formula, space group, system, experimental value, method, remark, theoretical bandgap energy [eV]
SnB₂VO₆, R3̄, -, -, DFT-HSE06, "doubtful: the k-points may have missed a band edge, or a crossing of bands", 2.2
K₂Ti₄O₉, C2/m, under 12 GPa, K2Ti4O9 (C2/m) at ambient pressure: band gap = 3.54 eV (optical absorption edge), DFT-HSE06, -, 5.0
Ba₂Ca₄TiO₈, I4/mmm, -, -, DFT-HSE06, -, 4.2
AlAgF₆, R3̄, uniaxial strain ε = -1% along [0001], -, DFT-r2SCAN, -, 0.0
zinc-blende BeTe, -, "+1.6% equibiaxial strain in (111), other strain components zero", unstrained BeTe (F-43m): band gap = 2.8 eV, DFT-HSE06, -, 2.7
Sc₆AsP₂Sb₃, C2/m, -1.5% (010) biaxial strain, -, r²SCAN+SOC, -, 0.0
InB₃N₂P₂, Pm, -, -, DFT-r2SCAN, -, 0.0
MnNi₂In₃, P4/mmm, under 6 GPa, -, DFT-HSE06, -, 0.0
Ir₅Ni₃, I4̄m2, -, -, DFT-r2SCAN, -, 0.0
CdGaSbS, R3m, -, -, DFT-r2SCAN, -, 0.5
InGa2Sb3As6, P3m1, -, -, DFT-r2SCAN, -, 0.0
Ba4Ru2SO7, C2/m, -, -, DFT-HSE06, "doubtful: a missing or small moment may come from starting with too little spin, or none", 0.0
C₆H₁₅N₃O₇, P2₁, under 0.5 GPa, -, r²SCAN+D3(BJ), -, 4.2
Y₃As₂Bi, P3̄m1, "P3̄m1-type order, 33% pairs of dissimilar atoms", -, DFT-HSE06, -, 0.0
V₅Mo₄, P3̄m1, at the lattice parameters of Nb₅Mo₄, -, r²SCAN+SOC, -, 0.0
In₄Al₂NAs₅, P3m1, "-3% equibiaxial strain in (0001), other strain components zero", -, N12, -, 0.0